First-principles data

We ran PBE+D3 on hexagonal Sc5Sn3 (space group P6_3/mcm) and found that its V/N is 22.6 A^3/atom. When Sc5Sn3 (P63/mcm) is measured, the volume is 22.85 Å³/atom (diffraction).
When ReO3-type ScF3 is calculated with r2SCANh, the ε∞ is 2.05.
When HgIn2S4 thiospinel is calculated with r2SCAN+D4, the lattice constant a is 10.901 Å. When it is measured, a = 10.83 Å (spinel).
When PbCl2-type SnCl2 is calculated with optB86b-vdW, the E_form is -1.22 eV atom⁻¹. Experimentally, it has a formation enthalpy of -79.1 kcal/mol, or -1.14 eV/atom (298 K).